Computed values

| Crystal | Symmetry | System | Functional | Remark | Result | experiment |
|---|---|---|---|---|---|---|
| Y2RuAgC | P4/mmm, tetragonal | - | GGA-PBEsol | without LO-TO splitting | highest-frequency Γ mode without LO–TO splitting 736 1/cm | - |
| TaPt | P4/nmm, tetragonal | -1.5% biaxial strain parallel to (100) | optB88-vdW | - | calculated band gap E_g 0.00 eV | unstrained TaPt (phase not stated): band gap 0 eV (a metal, no gap) |
| Zr2CoSi2 | C2/m | - | HSE | - | mean atomic volume 15.7 Å3/atom | - |
| CdZn2S3 | Imm2 | - | GGA-PBEsol | - | calculated band gap E_g 1.56 eV | - |
| MgV2Se4 | C2/m, monoclinic | - | HISS | doubtful: a missing or small moment may come from starting with too little spin, or none | calculated band gap E_g 0.36 eV | - |
| Li2InGaSe4 | I-42m, tetragonal | - | rMS-RPBEl | - | calculated band gap E_g 1.60 eV | - |
| Ba2V2Se2OF2 | I4/mmm | +1.5% uniaxial strain along [100] | GGA-PBEsol | not the ground state; doubtful: two programs disagree under PBEsol | total magnetic moment per atom 0.00 μB/atom | - |
| LiAgGa2S4 | I-42m, tetragonal | +1.2% biaxial strain parallel to (001) | HISS | - | calculated lowest direct bandgap 3.082 eV; E(ε) − E(0) 1.816 meV atom⁻¹; average in-plane stress (tensile positive) 1.164 GPa | - |
| SnSe2 | R-3m | - | r2SCAN+D3(BJ) | - | mean atomic volume 26.7 Å3/atom | SnSe2 (P-3m1): volume 25.74 Å³/atom (diffraction) |
| Zr2Ni2GeSi | P4mm, tetragonal | - | r2SCAN-L | - | near-Fermi-level density of states (DOS, window half-width ≈ 0.2 eV) 0.539 states/eV per atom | - |
| HfTiC2 | Pmmn, orthorhombic | - | PET-OMAD-S (machine-learned potential) | - | bulk modulus B 244 GPa | - |
| Si3Ge7 | R3m | -1% biaxial strain in the (0001) plane | GFN1-xTB (tight binding) | - | mean atomic volume 23.2 Å3/atom | - |